Simulation summary

At the BLYP level, tetragonal NbMoN (P4/nmm, tetragonal) (biaxially strained by +2% in the (001) plane) shows an average volume per atom of 13.4 Å3/atom.

At the DFT (PBEsol) level, orthorhombic MnO₂ (Pnnm, orthorhombic) shows an average volume per atom of 9.0 Å3/atom. When MnO2 (P42/mnm) is measured, the volume is 9.25 Å³/atom (diffraction).

At the HSE06 hybrid DFT level, tetragonal TaNbCo₂Si₂ (P-4m2, tetragonal) shows an average volume per atom of 14.4 Å3/atom.

At the vdW-DF3-opt1 level, orthorhombic Cs₄AgI₃ (Cmmm, orthorhombic) (at 8 gigapascals) shows an average volume per atom of 36.5 Å3/atom.

According to r2SCAN meta-GGA, B33 NiTi (Cmcm) (-0.5% biaxial strain in the (001) plane) has an average volume per atom of 13.5 Å3/atom. Measurements on unstrained NiTi (P21/m) find a volume of 13.64 Å³/atom (diffraction).

According to BEEF-vdW, tetragonal TaNbCrRu (P4mm, tetragonal) has an average volume per atom of 15.4 Å3/atom.

At the vdW-DF-cx level, Ag2GaAlO4 (P-6m2) shows an average volume per atom of 11.5 Å3/atom.

At the Stillinger-Weber (force field) level, monoclinic Cd₃ZnS₃Te (Pm, monoclinic) (biaxially strained by -0.5% in the (010) plane) shows an average volume per atom of 25.5 Å3/atom.

At the r2SCAN meta-GGA level, orthorhombic Cu₃Zn₂Al (Cmmm, orthorhombic) shows an average volume per atom of 12.6 Å3/atom.

At the PET-OMat-S (machine-learned potential) level, trigonal CoPdNi₄ (P3m1, trigonal) shows an average volume per atom of 11.7 Å3/atom.

At the DFT (PBEsol) level, trigonal In₂PBi (P3m1, trigonal) shows an average volume per atom of 31.2 Å3/atom.

At the r2SCAN meta-GGA level, tetragonal Nb₂Pt₃ (I4/mmm, tetragonal) shows an average volume per atom of 16.0 Å3/atom.